orthorhombic MgCuAl [Imma] by r²SCAN => computed band gap 0.00 eV
trigonal Ge3Te2Se [P3m1] by HSE06 => computed band gap 0.54 eV
Li2SrBi2 [P4/nmm] by r2SCAN+rVV10 => computed band gap 0.00 eV
triclinic CuWO4 [P-1] by r²SCAN => computed band gap 1.19 eV [expt.: band gap = 2.3 eV (triclinic, wolframite-related, 300 K, optical absorption)]
double perovskite Ba2ScTaO6 [Fm-3m] by DD-r2SCANH with spin-orbit coupling => computed band gap 5.45 eV [expt.: band gap = 4.66 eV (powder, diffuse reflectance)]
GaTeCl [Cmc21] by HSE06 => computed band gap 3.06 eV
arsenopyrite-type FeAsSe by r²SCAN => computed band gap 0.56 eV [expt.: band gap = 0.6 eV (arsenopyrite type, ceramic, thermal gap, from data at 600-900 K, resistivity versus temperature)]
tetragonal LaPd2Pt [P4/mmm] by r²SCAN => computed band gap 0.00 eV
BiAs [Fm-3m] by r2SCAN+rVV10 => computed band gap 0.00 eV
tetragonal YPaO4 [I41/amd] by HSE06 => computed band gap 4.49 eV
rhombohedral CaSb2Te4 [R-3m] by HSE06 => computed band gap 0.78 eV
tetragonal ThPCl [P4/nmm] by r2SCAN+rVV10 => computed band gap 1.17 eV